formula & symmetry & case & theory & remark & ω$_{max}$(Γ) [cm⁻¹] & experiment \\
\hline
Al1 Pd2 Si2 & #164 & - & MACE-MPA-0 (machine-learned potential) & without LO-TO splitting & 270 & - \\
Cd2 Hg1 S2 Se1 & #156 & +1.6% biaxial strain in the (0001) plane, other dimensions held & PET-OMAD-S (machine-learned potential) & without LO-TO splitting & 269 & - \\
Ga2 In2 N1 Sb3 & #160 & - & PET-OMAD-S (machine-learned potential) & without LO-TO splitting & 570 & - \\
CdI2-type hafnium diselenide & - & -1.5% biaxial strain in the (0001) plane & MACE-MPA-0+D3(BJ) (machine-learned potential) & without LO-TO splitting & 220 & - \\
Cs1 Cu1 O2 & #63 & +1.5% biaxial strain in the (001) plane & PBEsol & without LO-TO splitting & 655 & - \\
As1 In2 Sb1 & #115 & - & PBE+D3(BJ) & without LO-TO splitting & 198 & - \\
Cd1 S1 Se3 Zn3 & #160 & - & PET-OMAD-S (machine-learned potential) & without LO-TO splitting & 280 & - \\
delafossite ScCuO2 & R-3m & - & PBEsol & without LO-TO splitting & 693 & - \\
wurtzite cuprous chloride & #186 & +1.5% biaxial strain in the (0001) plane & PET-OMat-S (machine-learned potential) & without LO-TO splitting & 250 & unstrained CuCl (F-43m): highest zone-centre phonon 173 cm⁻¹ (single crystal, 80 K, Raman) \\
Ca2 O6 Sn1 Ti1 & #25 & - & rigid-ion Morse (force field) & doubtful; without LO-TO splitting & 836 & - \\
HfS$_{2}$ (hafnium disulphide) & #164 & on the lattice of HfSe2 & LDA & without LO-TO splitting & 311 & unstrained HfS2 (1T, P-3m1): highest zone-centre phonon 340.2 cm⁻¹ (300 K, Raman scattering) \\
Mg$_{2}$Pb (magnesium plumbide) & #225 & +2% uniaxial strain along [110] & PBEsol & without LO-TO splitting & 208 & - \\
PbSiC2 & R3m & - & PET-OMat-S (machine-learned potential) & without LO-TO splitting & 774 & - \\
Ni2 Pd1 Pt1 & #166 & - & PET-OMat-S (machine-learned potential) & without LO-TO splitting & 250 & - \\
Ag1 Cu1 In4 & #97 & +1% uniaxial strain along [001] & PET-MAD-S 1.6 (machine-learned potential) & without LO-TO splitting & 167 & - \\
Ba2 O6 Sn1 Zr1 & #123 & - & PBEsol & without LO-TO splitting & 714 & - \\